Pd7Sb [Fm-3m] | LDA | average volume per atom: 14.8 Å^3/atom
Sn2Ge3Se6 [C2, #5] | r2SCAN+SOC | average volume per atom: 25.5 Å^3/atom
CdAuAgSiS4 [I-4, #82] | r2SCAN+SOC | average volume per atom: 22.0 Å^3/atom
RuNb4 [R-3m, #166] | rev-vdW-DF2 | average volume per atom: 17.1 Å^3/atom
Mg4GeSe5 [I4/m, #87], +1.5% biaxial strain in the (001) plane | GGA-PBEsol | average volume per atom: 21.1 Å^3/atom
Mo3S2SeTe3 [Cm, #8], at 6 GPa | optB88-vdW | average volume per atom: 21.0 Å^3/atom
BiAu2K3CsSb [Pm, #6] | GGA-PBEsol | average volume per atom: 35.6 Å^3/atom
CaMgSi [Pnma] | LDA | average volume per atom: 21.6 Å^3/atom [observed: volume 22.68 Å³/atom (100 K, diffraction)]
L21 FeCo2Si | SevenNet-0 (machine-learned potential) | average volume per atom: 11.2 Å^3/atom
In3Hg2Na3Te8 [P-4, #81], at 1.5 GPa | r2SCAN+SOC | average volume per atom: 35.7 Å^3/atom
BeMg3N2O [P4/mmm, #123] | GGA-PBEsol | average volume per atom: 10.3 Å^3/atom
TiZr2C [P-6m2, #187] | HSE | average volume per atom: 17.1 Å^3/atom